Computed values

| Formula | Symmetry | measured | Theory | Remark | Magnetic moment per atom [μB/atom] |
|---|---|---|---|---|---|
| cubic HgCr2Se4 | No. 227 | saturation moment per atom 0.8 μB (spinel) | PBE+D3 | D3 may have made this false | 0.9 |
| cubic YbB6 | No. 221 | - | DFT-r2SCAN | - | 0.0 |
| lawrencite (FeCl2) | - | saturation moment per atom 1.467 μB (single crystal, in a saturating field, 4.2 K, saturation magnetisation above the metamagnetic transition) | HSE06+D3 | D3 may have made this false; in its own antiferromagnetic order | 0.0 |
| VCl3 | R-3 | - | B3LYP | - | 0.5 |
| ScCo2 | Fd-3m | - | revPBE+D3 | - | 0.5 |
| cubic EuTiO3 | No. 221 | EuTiO3 (perovskite, slightly tetragonal at low temperature, I4/mcm): saturation moment per atom 1.346 μB (powder, SQUID magnetometry) | r2SCAN+D4 | in its own antiferromagnetic order | 0.0 |
| B2 HfRu | No. 221 | - | PBE+D3 | - | 0.0 |
| C16 Zr2Ni | I4/mcm | - | MS2 | - | 0.0 |
| hauerite (MnS2) | No. 205 | - | PBE0 | in its own antiferromagnetic order | 0.0 |
| 2-MnP4 | - | - | OFR2 | - | 0.0 |
| V | Im-3m | - | MS2 | - | 0.0 |
| antiperovskite MgNi3C | - | - | PBE+D3 | - | 0.0 |
| zircon GdVO4 | - | - | HSE06+D3 | in its own antiferromagnetic order | 0.0 |
| trigonal TlAgSe2 | No. 162 | - | HSEsol | - | 0.1 |
| hexagonal CuS | - | - | SCAN | - | 0.0 |
| orthorhombic MnGeO3 | No. 61 | - | r2SCAN+D4 | in its own antiferromagnetic order | 0.0 |
| USi3 | Pm-3m | - | PBE+D3 | - | 0.0 |
| CeCu2Si2 | I4/mmm | - | rVV10 | - | 0.0 |
| hexagonal Co2Al5 | No. 194 | - | revTPSS | - | 0.0 |
| pyrochlore Yb2Ti2O7 | - | - | vdW-DF2 | - | 0.2 |
| LaIr3 | R-3m | - | revTPSS | - | 0.0 |
| rock-salt NbC | No. 225 | - | r2SCAN+D3 | - | 0.0 |
| zinc-blende CuF | - | - | SCAN | - | 0.0 |
| tetragonal GdRh2Si2 | No. 139 | - | DFT (LDA) | in its own antiferromagnetic order | 0.0 |